Calculated properties

barium indium oxide Ba2In2O5 (Ima2) by r²SCAN → theoretical band gap 1.40 eV [experiment: optical gap 2.94 eV (at an unstated temperature, by diffuse reflectance spectroscopy, on a polycrystal)]
HO–Si(O)(O)–Si–H surface dimer by GGA-PBE → strain and steric energy penalty 0.50 eV per dimer
actinium hydride AcH3 (Fm-3m) by r2SCAN+rVV10 → volume 12.2 Å³/atom
magnesium rhenium fluoride MgReF6 (R-3) by r²SCAN (remark: the magnetic order is undecided) → magnetization M 0.38 μ_B/atom
I/OH-functionalized Si(111) (I:OH = 2:1, ε = −1%) by our DFT code (LDA) → E_grafting -0.679 eV per site
Pt5Bi (C2/m) by r2SCAN+rVV10 → E_form 0.02 eV/atom
impurity atom of calcium in the GaN lattice by VASP (PBE+U) → energy level above the valence-band maximum (VBM) 0.6873 eV, energy barrier for hole capture 0.0365 eV, base-10 logarithm of the hole capture coefficient -5.40 cm³/s
ScZrO2Br2 (Pmm2) by HSE06+D3 → theoretical smallest direct gap 1.41 eV, crystallographic density Dx 4.59 g/cc